First-principles data

Within DFT-LDA, Hg4Te3S (P-43m) is found to have a V/N of 31 Å^3/atom.

Within SevenNet-0 (machine-learned potential), WTaC2 (Imm2) is found to have a V/N of 11 Å^3/atom.

Be5Pd (F-43m) was studied in GGA-PBEsol, where its V/N equals 9 Å^3/atom.

Within MACE-MPA-0 (machine-learned potential), AlB2-type zirconium boride (P6/mmm) ((10-10)-plane biaxial strain: -1%) is found to have a V/N of 10 Å^3/atom. In the lab, unstrained ZrB2 (P6/mmm) shows a volume of 10.18 Å³/atom (diffraction).

rock salt tin antimonide was studied in GGA-PBEsol, where its V/N equals 28 Å^3/atom. When it is measured, the volume is 28.79 Å³/atom (diffraction).

Within DFT-LDA, ordered InP0.5Sb0.5 (R-3m) is found to have a V/N of 23 Å^3/atom.

Within r2SCAN meta-GGA, WMoC (I-4m2) is found to have a V/N of 12 Å^3/atom.

Within GGA-PBEsol, ordered MgAgSb0.75As0.25 (P-43m) is found to have a V/N of 22 Å^3/atom.